Formula  Space group  Case  Functional  Remark  Result  observed
MgAl2GeN4  I-42m, #121  -  OFR2  -  electron effective mass m* 0.29 m_0  -
BaSrZnP2  Cmc21, #36  -  r2SCAN  -  minimum optical phonon frequency ω_min at the Γ point (imaginary modes negative) 61.82 cm-1; Tr(κ_L)/3 at 300 K 1.328 W m-1 K-1; average lattice thermal conductivity of the isotopically pure crystal at 300 K 1.333 W m-1 K-1  -
Ga4AlP2Sb3  R3m  -  SevenNet-0 (machine-learned potential)  -  cell volume per atom 25.8 Å^3/atom  -
ScMnCo4  F-43m, #216  -  MACE-MPA-0 (machine-learned potential)  -  cell volume per atom 13.1 Å^3/atom  -
BeCd3O4  I-42m  on the lattice of BeZn3O4  LDA  -  computed E_g^dir 0.456 eV  -
InPS4  I-4, #82  -  PBEsol  -  formation energy per atom -0.40 eV per atom  -
HgPbF6  R-3, #148  -  HSE06  doubtful: it relaxed to a cell whose proportions differ from the given one's by over 8%  formation energy per atom -1.79 eV per atom  -
ordered TiSSe0.5Te0.5  P3m1, #156  lattice fixed to that of Zr2S2SeTe  optB88-vdW  -  computed band gap E_g 0.00 eV  -
MoCo3Si4  R3, #146  -  PBEsol  -  density of states within about 0.2 eV of the Fermi energy 0.749 states/eV per atom; VRH shear modulus G 95.84 GPa; E_VRH 249.9 GPa; single-crystal elastic constant C11 341.4 GPa; single-crystal elastic constant C12 127.8 GPa; single-crystal elastic constant C13 154.3 GPa  -
TeSeO4  C2221, #20  -  PBEsol  -  elastic-constant Debye temperature T_D 249.5 K  -
stannic oxide  Pnma, #62  lattice fixed to that of TiO2  r2SCAN  -  mean nearest-neighbour distance 2.004 Å; average Sn-site bond length (6 nearest neighbors) 2.030 Å  -
ilmenite-type MnNiO3  R-3  -  vdW-DF-cx  -  net magnetization 0.20 μ_B/atom  saturation moment per atom = 0.088 μB (298 K, room temperature, not ground state)
NaZr2BiTe2  R-3m, #166  pressurized to 4.5 GPa  r2SCAN  -  cell volume per atom 26.0 Å^3/atom  -
HfSSe  P3m1, #156  -  HSE12s  -  computed E_g^dir 1.887 eV  -
ordered BeSi0.5Ge0.5P1.5Sb0.5  P1, #1  -  HSE06  -  computed band gap E_g 1.03 eV  -
Y2ZrAl6  P6/mmm, #191  -  PBEsol  without LO-TO splitting  highest optical phonon frequency at Γ 413 cm-1  -
L12 Pt3Ga  Pm-3m  -  HISS  -  cell volume per atom 14.7 Å^3/atom  Pt3Ga (P4/mbm): volume = 14.76 Å³/atom (diffraction)
cotunnite-type barium hydride  -  -  r2SCAN  -  cell volume per atom 18.4 Å^3/atom  volume = 18.54 Å³/atom (diffraction)
Ru2Pt3  R-3m, #166  +0.8% (0001) biaxial strain  BEEF-vdW  -  density of states within about 0.2 eV of the Fermi energy 1.169 states/eV per atom; strain energy 3.074 meV atom⁻¹; half-trace of the in-plane stress tensor (compression negative) 3.922 GPa  -
ordered Cd0.4Zn0.6S0.4Te0.6  R3m, #160  pressurized to 1 GPa  HSE06  without LO-TO splitting  highest optical phonon frequency at Γ 319 cm-1  -
ε-dititanium nitride  -  -  r2SCAN  -  density of states within about 0.4 eV of the Fermi energy 0.468 states/eV per atom; highest phonon frequency at q = 0 for the cell used in the calculation 642.2 cm-1  -
VFeRhPt  Pmmm  -  r2SCAN+rVV10  doubtful  density of states within about 0.2 eV of the Fermi energy 0.500 states/eV per atom; ⟨v_F⟩ 3.952 10⁵ m/s; spin polarization near E_F -75.43 %; highest spin magnetic moment among all atomic sites 3.144 μ_B  -
ordered RbIn0.5Ga0.5H2  Amm2, #38  -  PBEsol  -  elastic-constant Debye temperature T_D 198.5 K  -
ordered Cs0.25Rb0.25Li0.5I  Imm2, #44  -1% (100) biaxial strain  rSCAN  -  strain energy 0.620 meV atom⁻¹; half-trace of the in-plane stress tensor (compression negative) -0.231 GPa  -